Calculated properties

With r²SCAN+D3(BJ), we obtain for triclinic C12H14Cl4N4O2Pt [P-1] a volume of 11 Å³/atom. Experimentally, it has a volume of 11.25 Å³/atom (173 K, diffraction).
With PBEsol, we obtain for tetragonal BeHgPbSe4 [I-4] (remark: without LO-TO splitting) a highest zone-center phonon frequency of 499 cm-1.